When Ca3GaO in Pm-3m is calculated with GGA-PBEsol (remark: the magnetic order is undecided), the largest atomic moment is 0.12 μB, the magnetisation is 0.04 T, the size of the spin polarisation at Fermi level is 0.00 % and the lead of parallel spins over the best other order is 2 meV per magnetic atom. When ordered Hf2.5Zr1.5N in Ibam is calculated with r²SCAN (remark: the magnetic order is undecided), the largest atomic moment is 0.02 μB, the magnetisation is 0.02 T and the size of the spin polarisation at Fermi level is 1 %. We ran r²SCAN on Sr2CoO4 in I4/mmm (remark: the magnetic order is undecided) and found that its largest atomic moment is 1.69 μB, its magnetisation is 0.26 T, its size of the spin polarisation at Fermi level is 66 % and its lead of parallel spins over the best other order is 0.0 meV per magnetic atom. We ran r2SCAN+rVV10 on Bi12MoSb11Te36 in P1 and found that its largest atomic moment is 2.09 μB and its lead of parallel spins over the best other order is -3 meV per magnetic atom. When Sc4Mg11Si in P-6m2 is calculated with r²SCAN (remark: the magnetic order is undecided), the largest atomic moment is 0.52 μB, the magnetisation is 0.09 T, the size of the spin polarisation at Fermi level is 2 % and the lead of parallel spins over the best other order is 0.0 meV per magnetic atom. We ran r²SCAN on VW4Bi in P4/nmm (remark: the magnetic order is undecided) and found that its largest atomic moment is 1.38 μB, its magnetisation is 0.15 T, its size of the spin polarisation at Fermi level is 29 % and its lead of parallel spins over the best other order is 1 meV per magnetic atom. We ran r²SCAN on MnFe6Co in R-3m and found that its largest atomic moment is 3.44 μB, its magnetisation is 2.61 T, its size of the spin polarisation at Fermi level is 44 % and its lead of parallel spins over the best other order is 45 meV per magnetic atom. When Cu6SnO8 in Fm-3m is calculated with r2SCAN+U, the largest atomic moment is 0.62 μB, the magnetisation is 0.00 T and the lead of parallel spins over the best other order is -48 meV per magnetic atom. We ran HSE on PbNiO3 in R-3 (remark: the magnetic order is undecided) and found that its largest atomic moment is 1.72 μB, its magnetisation is 0.00 T and its lead of parallel spins over the best other order is 0.0 meV per magnetic atom. When Mg11Zn4CrS16 in I4/mmm is calculated with r²SCAN (remark: the magnetic order is undecided), the largest atomic moment is 3.28 μB, the magnetisation is 0.08 T, the size of the spin polarisation at Fermi level is 86 % and the lead of parallel spins over the best other order is 2 meV per magnetic atom. We ran r2SCAN+U on crednerite (CuMnO2) and found that its largest atomic moment is 3.39 μB, its magnetisation is 0.00 T and its lead of parallel spins over the best other order is -26 meV per magnetic atom. Measurements on it find an ordered moment of 3.03 μB (for Mn, roughly, at 4 K, by neutron diffraction, on a powder). When PrNi9In2 in P4/mbm is calculated with r²SCAN (remark: 4f moments left out), the largest atomic moment is 0.62 μB, the magnetisation is 0.00 T, the size of the spin polarisation at Fermi level is 0.00 % and the lead of parallel spins over the best other order is -8 meV per magnetic atom. We ran r²SCAN on Y2AlGe in P21/m (remark: the magnetic order is undecided) and found that its largest atomic moment is 0.09 μB, its magnetisation is 0.05 T, its size of the spin polarisation at Fermi level is 14 % and its lead of parallel spins over the best other order is 2 meV per magnetic atom. We ran PBE0 on MgNiTa4O12 in Cmmm and found that its largest atomic moment is 1.73 μB, its magnetisation is 0.00 T and its lead of parallel spins over the best other order is -3 meV per magnetic atom. We ran r²SCAN on Ni5Pt3O12 in R3c (remark: the magnetic order is undecided) and found that its largest atomic moment is 1.51 μB, its magnetisation is 0.46 T, its size of the spin polarisation at Fermi level is 100 % and its lead of parallel spins over the best other order is 2 meV per magnetic atom. We ran r²SCAN on Gd6AcSc7O14 in R-3 and found that its largest atomic moment is 6.87 μB, its magnetisation is 0.00 T and its lead of parallel spins over the best other order is -4 meV per magnetic atom. When Heusler Ni2MnAl is calculated with r²SCAN, the largest atomic moment is 3.63 μB, the magnetisation is 1.16 T, the size of the spin polarisation at Fermi level is 56 % and the lead of parallel spins over the best other order is 48 meV per magnetic atom. We ran HSE on α-Fe2SiO4 and found that its largest atomic moment is 3.49 μB, its magnetisation is 0.00 T and its lead of parallel spins over the best other order is -16 meV per magnetic atom. Experiment gives Fe2SiO4 (Pnma) an ordered moment of 4 μB (fayalite, for Fe, 10 K, M2 site, neutron diffraction). We ran r²SCAN on TiVW2 in Fm-3m and found that its largest atomic moment is 1.10 μB, its magnetisation is 0.00 T, its size of the spin polarisation at Fermi level is 0.00 % and its lead of parallel spins over the best other order is -13.9 meV per magnetic atom. We ran r²SCAN on NaBe6Sc4Si12O36 in P6/m (remark: the magnetic order is undecided) and found that its largest atomic moment is 0.12 μB, its magnetisation is 0.02 T and its size of the spin polarisation at Fermi level is 100 %. When Fe3Ga2 in R-3m is calculated with r²SCAN, the largest atomic moment is 2.42 μB, the magnetisation is 1.11 T, the size of the spin polarisation at Fermi level is 35 % and the lead of parallel spins over the best other order is 13 meV per magnetic atom. We ran r²SCAN on Ag5Nb4O12 in C2/m (remark: the magnetic order is undecided) and found that its largest atomic moment is 0.12 μB, its magnetisation is 0.03 T and its size of the spin polarisation at Fermi level is 49 %. We ran r2SCAN+U on Bi2NiO6 in P321 and found that its largest atomic moment is 1.72 μB, its magnetisation is 0.00 T and its lead of parallel spins over the best other order is -8 meV per magnetic atom. When Mn2FeGaAl2 in Pmmm is calculated with r²SCAN, the largest atomic moment is 3.26 μB, the magnetisation is 0.00 T, the size of the spin polarisation at Fermi level is 0.00 % and the lead of parallel spins over the best other order is -70 meV per magnetic atom.